Calculations on the (110) surface of Y5PdIn4 in P4/mmm (7.4 Å film) with DFT (LDA) yield a calculated band gap of 0.00 eV.
As measured, bulk PbO (tetragonal alpha-PbO, P4/nmm) has a band gap of 1.9 eV (optical measurement). Calculations on a sheet of PbO in P63mc (4 layers) with DFT (LDA) yield a calculated band gap of 1.52 eV.
Experiment gives In3PAs2 (alloy, F-43m) a band gap of 0.7 eV (0 K, transmission edge and photoluminescence). With hybrid DFT (HSE06), we obtain for In3PAs2 in Imm2, #44 a calculated band gap of 0.68 eV.
With LDA+U, we obtain for FeCuO3 in R-3, #148 (remark: not the ground state) a calculated band gap of 0.00 eV.
Calculations on Ba4ZrTaRu2O12 in R-3m, #166 with DFT-PBEsol yield a calculated band gap of 0.00 eV.
Calculations on an Au2ZnAl2(010) slab in Pmmn, #59 (6.5 Å film) with HISS+SOC yield a calculated band gap of 0.00 eV.
Calculations on a (110) thin film of PbZrF6 (about 9 Å thick, with H for the outermost F) with hybrid DFT (HSE06) yield a calculated band gap of 4.15 eV.
Calculations on Pt2Pd7 in P-62m with mTASK yield a calculated band gap of 0.00 eV.
Calculations on Hg3CdSe2Te2 in Cm with HSE03 yield a calculated band gap of 0.00 eV.
Calculations on a Mg2ZnO3(100) slab in Cmc2_1, #36 (4.9 Å film) with hybrid DFT (HSE06) yield a calculated band gap of 3.77 eV.
Calculations on the (110) surface of Sc3HfCu2 in P4mm (4.5 Å film) with MGGAC yield a calculated band gap of 0.00 eV.
With hybrid DFT (HSE06), we obtain for Cu2InSe2S in Cc, #9 a calculated band gap of 0.00 eV.
With hybrid DFT (HSE06), we obtain for a W3GaAl3Ge2(001) slab in C2, #5 (20.0 Å film) a calculated band gap of 0.00 eV.
With hybrid DFT (HSE06), we obtain for a CaMg2S3(010) slab in Immm, #71 (13.5 Å film) a calculated band gap of 4.15 eV.
Calculations on a LiYS2(100) slab in I4_1/amd, #141 (10.8 Å film) with WC yield a calculated band gap of 1.98 eV.
Calculations on HfTa4Ir5 in P4/mmm with HSEsol yield a calculated band gap of 0.00 eV.
With DFT (LDA), we obtain for a (10-10) thin film of Ba2TiMnSe6 (about 12 Å thick) (remark: not the ground state) a calculated band gap of 0.00 eV.
Calculations on a SrNiSi2(10-10) slab in R-3m, #166 (6.7 Å film) with hybrid DFT (HSE06) yield a calculated band gap of 0.00 eV.
Calculations on a (110) film of Y4RuCu3 (about 7 Å thick) with hybrid DFT (HSE06) yield a calculated band gap of 0.00 eV.
Calculations on Cs2PtI2Br2 in Pmm2, #25 with hybrid DFT (HSE06) yield a calculated band gap of 2.81 eV.
With hybrid DFT (HSE06), we obtain for a BaCuSi(100) slab in P4/nmm, #129 (8.3 Å film) a calculated band gap of 0.00 eV.
Calculations on a (110) thin film of NiFe (about 9 Å thick ({100} on the underlying cubic axes), with Ru for the outermost Fe) with DFT-PBEsol yield a calculated band gap of 0.00 eV.
Calculations on the (100) surface of PbTi2O5 in Pmmn (7.4 Å film) with HSE12s yield a calculated band gap of 4.52 eV.
Calculations on a (101) thin film of CaCu4Zn4 (about 11 Å thick (on the ordered crystal's own axes)) with hybrid DFT (HSE06) yield a calculated band gap of 0.00 eV.
Calculations on a (101) thin film of LaYAu4 (about 10 Å thick, with Pd for the outermost Au) with hybrid DFT (HSE06) yield a calculated band gap of 0.00 eV.
Calculations on Zr2TiZn3 in P4/mmm with HISS yield a calculated band gap of 0.00 eV.
With r²SCAN+SOC, we obtain for the (110) surface of Ag3Cu7 in P4mm (5.8 Å film) a calculated band gap of 0.00 eV.
Calculations on the (010) surface of ScBiSe3 in P21/m (7.9 Å film) with hybrid DFT (HSE06) yield a calculated band gap of 2.15 eV.
With HSE12, we obtain for a SrZrO3(010) slab in C2/c, #15 (10.0 Å film) a calculated band gap of 4.55 eV.
Calculations on a Ca2ZrO4(010) slab in Pbam, #55 (14.7 Å film) with HSEsol yield a calculated band gap of 4.75 eV.
With hybrid DFT (HSE06), we obtain for Ti4Ni7AgAl4 in P-43m a calculated band gap of 0.00 eV.
With WC, we obtain for Ca2Zn2SO3 in Pmm2, #25 a calculated band gap of 1.35 eV.